Calculated properties

Formula	Space group	Functional	Mean atomic volume [Å^3/atom]	lab value
Sb	P6/mmm, No. 191	DFT (PBEsol)	28	Sb (R-3m): volume = 29.99 Å³/atom (78 K, diffraction)
ordered MoVS2.5Se1.5	P3m1, No. 156	PBE+D3(BJ)	18	-